Computed values

According to MACE-MPA-0 (machine-learned potential), cementite-type Ni<sub>3</sub>C has a volume per atom of 9.3 Å³/atom.
According to r²SCAN, PdNiGe<sub>2</sub> (No. 31) (biaxially strained by +1.5% in the (001) plane) has a volume per atom of 15.0 Å³/atom.
At the SevenNet-0 (machine-learned potential) level, zinc-blende GaAs (F-43m) (+2% uniaxial strain along [110]) shows a volume per atom of 24.0 Å³/atom. Measurements on unstrained GaAs (F-43m) find a volume of 22.59 Å³/atom (diffraction).
According to GGA-PBEsol, 4H-SiC (P63mc starting geometry (form 2)) has a volume per atom of 10.4 Å³/atom. In the lab, SiC (R3m) shows a volume of 10.33 Å³/atom (diffraction).
At the GGA-PBE level, Gd<sub>2</sub>O<sub>2</sub>Se (No. 164) shows a volume per atom of 18.3 Å³/atom. In experiments on Gd2O2Se (P-3m1), the volume is 17.81 Å³/atom (diffraction).
At the PET-OMAD-S+D3(BJ) (machine-learned potential) level, rhombohedral LaGaO<sub>3</sub> (No. 167) shows a volume per atom of 11.7 Å³/atom. Experiment gives it a volume of 11.91 Å³/atom (diffraction).
At the r²SCAN level, Sc<sub>2</sub>AlN<sub>3</sub> (No. 139) (+2% strain applied along the [110] axis) shows a volume per atom of 10.6 Å³/atom.
According to r²SCAN, HfZrNb2O8 (C222) has a volume per atom of 13.7 Å³/atom.
According to MACE-MPA-0 (machine-learned potential), SrZn<sub>5</sub> (No. 191) has a volume per atom of 19.0 Å³/atom. Measurements on SrZn5 (Pnma) find a volume of 19.59 Å³/atom (diffraction).
At the GGA-PBEsol level, MgCl2 (P42/mnm) shows a volume per atom of 21.5 Å³/atom. In experiments on MgCl2 (P-3m1), the volume is 22.68 Å³/atom (diffraction).
According to GGA-PBE, PbTiN<sub>2</sub> (No. 166) (under 8 GPa) has a volume per atom of 12.6 Å³/atom.
At the GGA-PBEsol level, α-CsCl (Pm-3m) shows a volume per atom of 33.5 Å³/atom. In the lab, it shows a volume of 35.04 Å³/atom (diffraction).